How well do first-principles methods describe Sb (P63/mmc)?

Lattice constant a
- calculated, PBE: 3.458 Å
- calculated, PBE+D3(BJ): 3.394 Å
- calculated, r²SCAN: 4.12 Å
- calculated, PBEsol: 3.403 Å
- measured: 3.33 Å (diffraction)

Lattice constant c
- calculated, PBEsol: 5.203 Å
- calculated, PBE+D3(BJ): 5.201 Å
- calculated, r²SCAN: 4.043 Å
- calculated, PBE: 5.31 Å
- measured: 5.23 Å (diffraction)

Volume
- calculated, r2SCAN+D4: 29.31 Å³/atom
- calculated, PBE+D3: 30.15 Å³/atom
- calculated, SCAN: 26.36 Å³/atom
- calculated, PBE: 27.47 Å³/atom
- calculated, r²SCAN: 27.1 Å³/atom
- calculated, PET-OMat-S (machine-learned potential): 30.55 Å³/atom
- calculated, LDA: 26.63 Å³/atom
- calculated, rev-vdW-DF2: 27.13 Å³/atom
- calculated, optB88-vdW: 27.88 Å³/atom
- calculated, PBEsol: 26.14 Å³/atom
- calculated, SevenNet-l3i5 (machine-learned potential): 27.42 Å³/atom
- calculated, PBEsol+D3(BJ): 27.17 Å³/atom
- calculated, rSCAN: 27.17 Å³/atom
- calculated, MACE-MPA-0 (machine-learned potential): 27.2 Å³/atom
- measured: 25.11 Å³/atom (diffraction)